DFT results

| Compound | Space group | System | Method | Remark | Result | measured |
|---|---|---|---|---|---|---|
| Ca3SrTa2O9 | P-3m1, No. 164 | - | SevenNet-l3i5 (machine-learned potential) | - | lowest optical phonon at the zone centre (negative if imaginary) -226.2 cm⁻¹ | - |
| Hf3InP | Cmcm, No. 63 | +1.6% strain applied along the [010] axis | HISS | - | density of states within about 0.2 eV of the Fermi level 0.509 states/eV per atom | - |
| Pb2HfSnO6 | P4/mmm | - | HSE06 | - | calculated smallest direct gap 3.653 eV; median energy of the optical transitions 7.424 eV | - |
| Mn3CdTeO8 | Fdd2, No. 43 | - | PBE+U | - | largest spin moment on one atom 4.570 μB | - |
| tetragonal dizinc titanate | - | - | r2SCAN | - | volume 10.8 Å³/atom | volume 10.81 Å³/atom (diffraction) |
| Au4MnTe4 | I-42m, No. 121 | - | HSE03 | - | calculated band gap 0.00 eV | - |
| C14H8Se2 | P21/c, No. 14 | (100) biaxial strain, ε = +2% | rVV10 | doubtful | hole mass (harmonic mean over directions) 2.182 m_e | - |
| carbon dioxide | Pbcn, No. 60 | - | LDA | - | energy relative to the Cmce structure 5.24 meV/atom | - |
| SnSiO4 | Cc | - | optB88-vdW | doubtful | hole mass (harmonic mean over directions) 4.248 m_e | - |
| Cs2AuBi | Cmcm, No. 63 | - | PBEsol | - | calculated smallest direct gap 0.891 eV | - |
| SrIn2CdCl6 | R3, No. 146 | - | r2SCAN | - | bulk modulus 22 GPa | - |
| Ag6In2BiSb | P-6m2 | - | optPBE-vdW | - | density of states within about 0.2 eV of the Fermi level 0.412 states/eV per atom | - |